Calculated properties

HfAu2 (space group I4/mmm) / PBEsol / elastic shear modulus 41 GPa / Young's modulus E 115 GPa
AlGeO3 (space group P-31m) / r2SCAN / elastic shear modulus 77 GPa / Young's modulus E 197 GPa
scandium iron silicide (ScFe3Si2) (space group P6/mmm) / r2SCAN / elastic shear modulus 105 GPa / Young's modulus E 256 GPa
KNaSi2O5 (space group P21/c) / r2SCAN / elastic shear modulus 28 GPa / Young's modulus E 69 GPa
zinc-blende ZnTe / r2SCAN / elastic shear modulus 25 GPa / Young's modulus E 65 GPa; vs experimental value: shear modulus = 23.4 GPa, Young's modulus = 64 GPa (zincblende, isotropic polycrystal average)
yttrium rhodium silicide (YRh2Si) (space group P63/mmc) / r²SCAN+rVV10 / elastic shear modulus 80 GPa / Young's modulus E 209 GPa
Ho2MgTiO6 (space group P21/c) / r2SCAN / elastic shear modulus 100 GPa / Young's modulus E 253 GPa
NaSn(HPO4)F (space group P21/c) / r²SCAN+rVV10 / elastic shear modulus 22 GPa / Young's modulus E 55 GPa
HfMoAl (space group Cmcm) / r2SCAN / elastic shear modulus 67 GPa / Young's modulus E 176 GPa
intermetallic FeCo6 (space group C2/m) / r2SCAN / elastic shear modulus 110 GPa / Young's modulus E 279 GPa
scandium niobium oxide (Sc11Nb3O24) (space group P1) / r2SCAN / elastic shear modulus 81 GPa / Young's modulus E 212 GPa
Nb3GaC2 (space group P63/mmc) / r2SCAN / elastic shear modulus 140 GPa / Young's modulus E 346 GPa
intermetallic Y2Ni2In (space group Cmmm) / r²SCAN+rVV10 / elastic shear modulus 41 GPa / Young's modulus E 106 GPa
hafnium copper germanide (Hf4CuGe4) (space group C2/m) / r2SCAN / elastic shear modulus 78 GPa / Young's modulus E 199 GPa
gallium sesquitelluride (Ga2Te3) (space group Cc) / r²SCAN+rVV10 / elastic shear modulus 20 GPa / Young's modulus E 48 GPa
zinc indium sulfide (Zn5In2S8) (space group I-4m2) / LDA / elastic shear modulus 30 GPa / Young's modulus E 77 GPa
intermetallic ZrCu5Al7 (space group Imm2) / r2SCAN / elastic shear modulus 84 GPa / Young's modulus E 208 GPa
calcium monotelluride (CaTe) (space group P63/mmc) / r²SCAN+rVV10 / elastic shear modulus 26 GPa / Young's modulus E 65 GPa
intermetallic PdAu3 (space group I4/mmm) / r2SCAN / elastic shear modulus 29 GPa / Young's modulus E 81 GPa
CuZn7Ni8O16 (space group C2/m) / r²SCAN+U / elastic shear modulus 83 GPa / Young's modulus E 219 GPa
intermetallic ErTi2Fe9 (space group R-3m) / r2SCAN / elastic shear modulus 86 GPa / Young's modulus E 216 GPa
mullite-type PrMn2O5 / r²SCAN+U / elastic shear modulus 81 GPa / Young's modulus E 209 GPa
double perovskite CaMnTi2O6 (space group P42mc) / r²SCAN+U / elastic shear modulus 104 GPa / Young's modulus E 262 GPa
C4H10N2S (space group P21/c) / r²SCAN+rVV10 / elastic shear modulus 4 GPa / Young's modulus E 11 GPa
Zn6VO4(PO4)3 (space group P1) / r2SCAN / elastic shear modulus 24 GPa / Young's modulus E 58 GPa
intermetallic Ca3Ag8 (space group Im-3m) / r2SCAN / elastic shear modulus 21 GPa / Young's modulus E 55 GPa
Ti3NbTl2C2 (space group P3m1) / r²SCAN+rVV10 / elastic shear modulus 95 GPa / Young's modulus E 233 GPa
uranium cobalt boride (UCo4B) (space group P6/mmm) / r2SCAN / elastic shear modulus 82 GPa / Young's modulus E 213 GPa
titanium molybdenum sulfide (TiMoS3) (space group P21/m) / r2SCAN / elastic shear modulus 63 GPa / Young's modulus E 156 GPa
intermetallic ErPdIn (space group P-62m) / r²SCAN+rVV10 / elastic shear modulus 34 GPa / Young's modulus E 91 GPa
Ti8CN2 (space group C2/m) / r2SCAN / elastic shear modulus 96 GPa / Young's modulus E 241 GPa
LiAcN (space group P4/nmm) / r²SCAN+rVV10 / elastic shear modulus 28 GPa / Young's modulus E 70 GPa